## In7V8ReO32 (C2/m)
r2SCAN results
volume: 13.4 Å³/atom

## ThSiTe (I4/mmm)
r2SCAN results
shear modulus: 44 GPa
Young's modulus: 110 GPa

## Ta5Mo4Fe (P4/mmm), dilute Au impurity
r2SCAN results
heat of solution of Au: -0.04 eV
heat of solution of Au at saturation: 0.26 eV
change of volume by one atom of Au: 1.9 Å³

## CuCdVO4 (Cmcm)
the study of doping limits (r2SCAN, against HSE06's band edges) results
n-type doping limit below the conduction-band bottom: 1.40 eV
p-type doping limit above the valence-band top: -0.15 eV
lower doping limit: -0.15 eV

## C54 TiGe2 (Fddd), (131) face
BEEF-vdW, on RPBE's structures results
adsorption energy of CO by BEEF-vdW: -1.29 eV

## sillenite Bi12GeO20
r2SCANh results
volume: 15.9 Å³/atom
experiment: volume 15.82 Å³/atom (diffraction)

## GaTi4N3 (P6_3/mmc), O_{i}
r2SCAN results
binding energy of one added O atom: 2.30 eV
volume that one added O atom takes up: 10.1 Å³
change of the cell's net moment with one O atom added: 0.00 μB

## MgZr8 (Cmcm), (041) face
r2SCAN results
surface energy: 1.71 J/m2

## HfTi5N5 (C2/m), (010) face
r2SCAN results
adsorption energy of F by r2SCAN: -2.30 eV

## Bi4Te5S (Cm)
r2SCAN+D4 results
bulk modulus: 26 GPa

## Bi2SeS2 (R-3m)
r2SCAN+D4 results
net moment: 0.00 μB/atom

## Bi7CuSb24Se48 (Cm)
r2SCAN+rVV10 results
remark: the magnetic order is undecided
net moment: 0.00 μB/atom

## Sc4SeS2 (R-3m), (10-17) surface
r2SCAN results
surface energy: 0.72 J/m2

## CoGa11Se30 (P1)
r2SCAN+rVV10 results
shear modulus: 15 GPa
Young's modulus: 36 GPa

## La2SnTe (I4_1/amd), (100) face
r2SCAN results
adsorption energy of whole H2 in r2SCAN: -0.15 eV

## Ag2HgGeSeS3 (Cm)
HSEsol results
calculated band gap: 1.00 eV

## Nb6PdPt (Pm-3), (321) face
r2SCAN results
surface energy: 2.53 J/m2

## Ag2HgGeTeS3 (Cm), V_{Ag}
the study of a defect in DD-RSH-CAM (with r2SCAN+rVV10's lattice and size correction) results
defect's acceptor level by DD-RSH-CAM, above the valence-band top: 0.10 eV
defect's deepest level by DD-RSH-CAM, from the nearer band edge: 0.10 eV

## W4Re (Fmmm)
r2SCAN results
energy of formation: 0.04 eV/atom

## rosiaite-type CaSb2O6
an optimally tuned hybrid (PBE-based, with a spin-orbit correction) results
calculated excess of the least direct gap over the band gap, by the optimally tuned hybrid: 0.31 eV

## InTi4N3 (P6_3/mmc), (10-10) face
RPBE results
adsorption energy of N by RPBE: -1.01 eV

## Bi2P4O13 (C2/c)
DD-r2SCANH with spin-orbit coupling results
excess of the least direct gap over the band gap by DD-r2SCANH: 0.00 eV

## HgInGaS4 (I-4), (100) face
r2SCAN+rVV10 results
surface energy: 0.59 J/m2

## Ir2Si (Pnma), (210) face
LDA results
work function: 5.32 eV